Computed values

Formula; Symmetry; Theory; Result; experiment
Cu2MgTiS4; Pmn21; r2SCAN meta-GGA; calculated smallest direct band-gap energy E_g,dir 1.38 eV; -
TiP2Se3S3; P-3; HSE06 hybrid DFT; calculated smallest direct band-gap energy E_g,dir 2.04 eV; -
RbAuSe2; C2/c; HSEsol; "calculated smallest direct band-gap energy E_g,dir 1.68 eV; calculated SOC-corrected band gap 1.63 eV; ρ_calc 5.75 g cm⁻³; ΔE vs. competing phases 71 meV atom⁻¹"; -
ZnPt3O6; Cmmm; HSE06 hybrid DFT; calculated smallest direct band-gap energy E_g,dir 1.29 eV; -
Lu2O2(SeO3); P21/c; HSE06 hybrid DFT; "calculated smallest direct band-gap energy E_g,dir 5.29 eV; ρ_calc 7.32 g cm⁻³; ΔE vs. competing phases 15 meV atom⁻¹"; -
VMoO5; P4/n; r2SCAN+U; calculated smallest direct band-gap energy E_g,dir 1.56 eV; optical gap = 0.9 eV (direct allowed plot, lower of two edges, photoacoustic spectroscopy)
LiNbO3-type FeInO3; R3c; HSE06 hybrid DFT; "calculated smallest direct band-gap energy E_g,dir 3.79 eV; ρ_calc 6.45 g cm⁻³"; -
InAlSe2; I4/mcm; HSE06 hybrid DFT; calculated smallest direct band-gap energy E_g,dir 0.32 eV; -
LiZnPS4; I-4; HSE06 hybrid DFT; calculated smallest direct band-gap energy E_g,dir 3.98 eV; -
Rb3(OH)3·2H2O; Pm; HSE06 hybrid DFT; calculated smallest direct band-gap energy E_g,dir 5.58 eV; -
Ba2SrMoO6; R-3; HSE06 hybrid DFT; "calculated smallest direct band-gap energy E_g,dir 3.73 eV; ρ_calc 5.88 g cm⁻³; ΔE vs. competing phases -12 meV atom⁻¹"; -
SrAgP; P63/mmc; HSE06 hybrid DFT; "calculated smallest direct band-gap energy E_g,dir 0.88 eV; ρ_calc 5.35 g cm⁻³; ΔE vs. competing phases -65 meV atom⁻¹"; -
BiOF; Cc; HSE06 hybrid DFT; "calculated smallest direct band-gap energy E_g,dir 5.23 eV; ρ_calc 6.16 g cm⁻³; ΔE vs. competing phases 126 meV atom⁻¹"; "BiOF (P4/nmm): band gap = 3.4 eV; BiOF (zavaritskite, P4/nmm): density = 9 g/cm³ (measured specific gravity)"
Cs4PbSBr4; Pmm2; HSE06 hybrid DFT; calculated smallest direct band-gap energy E_g,dir 2.11 eV; -
Ba2Sr2Nb2O9; P63/m; r2SCANh; "calculated smallest direct band-gap energy E_g,dir 5.01 eV; ρ_calc 5.33 g cm⁻³; ΔE vs. competing phases 21 meV atom⁻¹"; -
MgHfO3; C2/m; PBE0; "calculated smallest direct band-gap energy E_g,dir 6.92 eV; ρ_calc 6.65 g cm⁻³; ΔE vs. competing phases 81 meV atom⁻¹"; -
AlSbTe; C2/m; r2SCANh; "calculated smallest direct band-gap energy E_g,dir 1.90 eV; ρ_calc 4.27 g cm⁻³; ΔE vs. competing phases 20 meV atom⁻¹"; -
BrClO4; P21; HSE06+D3; "calculated smallest direct band-gap energy E_g,dir 3.95 eV; ρ_calc 2.76 g cm⁻³; ΔE vs. competing phases 288 meV atom⁻¹"; -
Cs3Co2O5; Cm; r2SCAN+U; calculated smallest direct band-gap energy E_g,dir 1.64 eV; -
InTaO4; Pnc2; r2SCANh; "calculated smallest direct band-gap energy E_g,dir 5.06 eV; ρ_calc 8.29 g cm⁻³; ΔE vs. competing phases 31 meV atom⁻¹"; -
Be2Al2O5; Cmc21; HSE06 hybrid DFT; calculated smallest direct band-gap energy E_g,dir 6.64 eV; -
LaYPdTe2S; Cmcm; HSE06 hybrid DFT; calculated smallest direct band-gap energy E_g,dir 1.13 eV; -
Ba2MgP2; Cmc21; LAK; calculated smallest direct band-gap energy E_g,dir 1.67 eV; -
Li2WO4; Fddd; DFT (PBE); calculated smallest direct band-gap energy E_g,dir 4.98 eV; -
KAlF4; P4/mbm; r2SCAN+rVV10; calculated smallest direct band-gap energy E_g,dir 8.23 eV; -
RbPaS3; Pm-3m; HSE06 hybrid DFT; calculated smallest direct band-gap energy E_g,dir 2.13 eV; -
B2 CsCl; -; r2SCAN0; "calculated smallest direct band-gap energy E_g,dir 7.72 eV; ρ_calc 3.98 g cm⁻³; ΔE vs. competing phases -333 meV atom⁻¹"; band gap = 8.3 eV, density = 3.988 g/cm³ (single crystal, 298 K)
CdZnTe2; P-4m2; HSEsol; "calculated smallest direct band-gap energy E_g,dir 1.75 eV; ρ_calc 5.82 g cm⁻³; ΔE vs. competing phases 10 meV atom⁻¹"; -
KCuGaF6; P-421m; HSE06+D3; "calculated smallest direct band-gap energy E_g,dir 4.67 eV; ρ_calc 3.89 g cm⁻³"; -
CuMn2Cr2O8; Imm2; r2SCAN meta-GGA; calculated smallest direct band-gap energy E_g,dir 0.22 eV; -
VTcBr6; P31m; r2SCAN+U+rVV10; calculated smallest direct band-gap energy E_g,dir 0.92 eV; -
CsCuZrSe3; Cmcm; r2SCAN+rVV10; calculated smallest direct band-gap energy E_g,dir 0.50 eV; -